DFT results

Q: What does PET-OMat-S (machine-learned potential) give for SrTeSe2 (P4mm)?
A: The E_f is -0.95 eV atom⁻¹.

Task: estimate the MACE-MPA-0 (machine-learned potential) result for AlGaSb2 (Cm).
Answer: incompressibility 51 GPa

Q: What does Tersoff (force field) give for hexagonal-diamond germanium (P6_3/mmc)?
A: The incompressibility is 76 GPa.
Experiment gives Ge (diamond, Fd-3m) a bulk modulus of 77.2 GPa (298 K).

Q: What does HSE12 give for Pt2Ag3NiIr (Cm)?
A: The net magnetic moment μ is 0.35 Bohr magnetons per atom.

Task: estimate the MACE-MPA-0 (machine-learned potential) result for BiYO2Te (P2_1/m) (remark: without LO-TO splitting).
Answer: ω_max(Γ) 447 1/cm

Q: What does SevenNet-l3i5 (machine-learned potential) give for NbVNi8 (Pmmm)?
A: The lowest zone-center optical phonon frequency (negative if imaginary) is 41.37 1/cm.

Task: estimate the DFT-LDA result for CoWTaTi (F-43m).
Answer: volume per atom 14.3 A^3/atom

Q: What does r2SCAN meta-GGA give for GaPt6Ge (I-42m)?
A: The density of states within about 0.2 eV of the Fermi energy is 0.528 states/eV per atom.

Task: estimate the HSE06 hybrid DFT result for Al2FeNb6 (P-62m).
Answer: volume per atom 16.7 A^3/atom

Q: What does r2SCAN meta-GGA give for PdSnTeSe3 (P21) (+2% uniaxial strain along [010])?
A: The strain energy E_s is 2.058 meV atom⁻¹ and the uniaxial stress (+ tensile, − compressive) is 1.138 GPa.

Task: estimate the HSE06 hybrid DFT result for Sr2HfNbS6 (P4/mmm) (remark: doubtful: the k-mesh, or the interpolation on it, may be too coarse).
Answer: density of states within about 0.2 eV of the Fermi energy 0.129 states/eV per atom

Q: What does HSE06 hybrid DFT give for TiGeO4 (I-4)?
A: The E_f is -2.42 eV atom⁻¹.

Q: What does GW (G0W0 from r²SCAN) give for Ag3Na3As2 (R-3m) (lattice fixed to that of Na3Ag3Sb2)?
A: The computed band gap E_g is 0.88 eV.

Q: What does r2SCAN meta-GGA give for HgK4P2 (R-3m) ((11-20) in-plane biaxial strain of -0.5%) (remark: doubtful)?
A: The hole effective mass m_h* harmonically averaged over directions is 2.387 m_e.

Task: estimate the HSE06+D3(BJ) result for Ti2TaS2Se4 (Cm) ((001) in-plane biaxial strain of -0.5%).
Answer: computed band gap E_g 0.00 eV

Q: What does HSE12 give for AlIn7N8 (Amm2)?
A: The computed lowest direct band-gap energy E_dir is 1.278 eV.

Q: What does HSE06 hybrid DFT give for Rh8RuOs (P2/m) ((100) in-plane biaxial strain of -1%) (remark: doubtful: the average over energy may be far from the value at the Fermi level itself, and can even change the other way)?
A: The density of states within about 0.2 eV of the Fermi energy is 0.833 states/eV per atom.

Q: What does DFT (PBEsol) give for Pt2CoFe3 (C2/m)?
A: The longitudinal acoustic velocity (polycrystalline average) is 4.964 km/s, the polycrystalline shear wave velocity is 2.539 km/s and the elastic Debye temperature θ_D is 364.1 K.

Q: What does PET-OMat-S (machine-learned potential) give for AlPdTi (P6_3/mmc) (remark: without LO-TO splitting)?
A: The ω_max(Γ) is 307 1/cm.

Task: estimate the DFT (PBEsol) result for Ni2AuIn4 (R-3m).
Answer: lowest zone-center optical phonon frequency (negative if imaginary) 74.45 1/cm

Q: What does DFT (PBEsol) give for GaIn3Sb4 (I-42m)?
A: The volume per atom is 33.0 A^3/atom.

Q: What does DFT (PBEsol) give for DyInCu3Au (R3m)?
A: The volume per atom is 16.3 A^3/atom.

Task: estimate the AFQMC result for AlPS2Se2 (P1).
Answer: E_coh 3.647 eV atom⁻¹

Task: estimate the r²SCAN+D3(BJ) result for C6H8O4 (P1) (pressure: 3 GPa) (remark: doubtful: the cell's symmetry or starting geometry may have kept it from a lower structure).
Answer: computed band gap E_g 3.41 eV

Q: What does HSE06 hybrid DFT give for FeRbCs2F6 (I4/m)?
A: The highest spin moment of any atom is 4.344 μ_B.

Q: What does r2SCAN meta-GGA give for Al12NiCo (P-1) (remark: doubtful)?
A: The longest Al bond length in the first coordination shell is 2.983 Å.

Q: What does optB86b-vdW give for YCo2Ga2 (I4/mmm)?
A: The computed band gap E_g is 0.00 eV.

Task: estimate the r2SCAN meta-GGA result for ZnMg2GeO4 (C2/m).
Answer: a-axis length 10.32 Å, b 3.058 Å, lattice constant c 5.364 Å, crystal density 4.992 g/cc, mean distance to the closest neighbouring atom 2.116 Å and lattice angle β of the conventional cell 99.86 deg

Task: estimate the DFT-LDA result for Co4STe3 (P4mm).
Answer: density of states within about 0.2 eV of the Fermi energy 1.098 states/eV per atom

Q: What does PET-OMat-S+D3(BJ) (machine-learned potential) give for In4AgCuAu2Te8 (Amm2) ((001) in-plane biaxial strain of +2%)?
A: The volume per atom is 32.5 A^3/atom.

Task: estimate the HSE06 hybrid DFT result for AuSbSe (C2/m) (at 4 GPa).
Answer: computed band gap E_g 0.00 eV

Q: What does SevenNet-l3i5 (machine-learned potential) give for alpha-bismuth sesquioxide (under uniaxial strain of +2% in the [100] direction)?
A: The volume per atom is 17.2 A^3/atom.
In experiments on unstrained Bi2O3 (P21/c), the volume is 16.47 Å³/atom (diffraction).